First-principles data

With HSE06 hybrid DFT, we obtain for monoclinic Cu2CdSiTeSe3 [Cm] a computed direct gap Eg^dir of 1.42 eV and a computed band gap including spin-orbit coupling of 1.29 eV. Calculations on 3C-SiC with r²SCANh (remark: without LO-TO splitting) yield a highest-frequency Γ mode without LO–TO splitting of 808 cm⁻¹. In experiments on it, the highest zone-centre phonon is 797.5 cm⁻¹ (3C (zinc blende), 292 K, FTIR reflectance). Calculations on the (110) surface of ZnCN2 [Cmc21] with r2SCAN meta-GGA yield a surface energy per unit area of 0.49 J/m2. With r²SCAN+rVV10, we obtain for monoclinic K6MnZrTiO4F8 [C2/m] a bulk elastic modulus of 73 GPa.